DFT results

Within r2SCAN+rVV10, YNI (P21/c) is found to have a heat of formation of -1.5 eV per atom.

Sr2ZnAs2 (Pmmn, no. 59) was studied in DFT (PBE), where its heat of formation equals -1.0 eV per atom.

NiZnAs (F-43m, no. 216) was studied in DFT (r2SCAN), where its heat of formation equals -0.3 eV per atom.

Na2Mn(SO4)F2 (P-1, no. 2) was studied in DFT (r2SCAN), where its heat of formation equals -2.2 eV per atom.

W2Pt6In2P (P4/mmm, no. 123) (spin polarization neglected) was studied in DFT (r2SCAN), where its heat of formation equals 0.0 eV per atom.

V3Ni5Be8 (I4/mmm, no. 139) was studied in r2SCAN+rVV10, where its heat of formation equals -0.3 eV per atom.

Within DFT (r2SCAN), Li2CaThSe4 (Pm, no. 6) is found to have a heat of formation of -1.8 eV per atom.

CdI2 (R-3m) was studied in HSE06+D3, where its heat of formation equals -0.7 eV per atom. In experiments on CdI2 (hexagonal), the formation enthalpy is -203.3 kJ/mol (298 K).

GaI3 (R-3, no. 148) was studied in r2SCAN+D4, where its heat of formation equals -0.4 eV per atom. In experiments on GaI3 (P21/c), the formation enthalpy is -239 kJ/mol (at 298 K).

MgMn3Te4 (P6_3/mmc, no. 194) was studied in DFT (r2SCAN), where its heat of formation equals -0.7 eV per atom.

Ba2HfSnO6 (P4/mmm) was studied in hybrid DFT (HSE06), where its heat of formation equals -2.9 eV per atom.

Within r2SCAN+rVV10, LiSr2Be2N3 (Immm, no. 71) is found to have a heat of formation of -0.9 eV per atom.

Lu2Zn17 (R-3m, no. 166) was studied in DFT (r2SCAN), where its heat of formation equals -0.2 eV per atom.

Within DFT (PBE), MnF2 (Fd-3m) is found to have a heat of formation of -2.2 eV per atom. Measurements on MnF2 (P42/mnm) find a formation enthalpy of -189 kcal/mol (single crystal, 298 K).

La3AgSiSe7 (P6_3, no. 173) was studied in hybrid DFT (HSE06), where its heat of formation equals -1.6 eV per atom.

Rh2TiAl (P4/mmm) was studied in DFT (r2SCAN), where its heat of formation equals -1.0 eV per atom.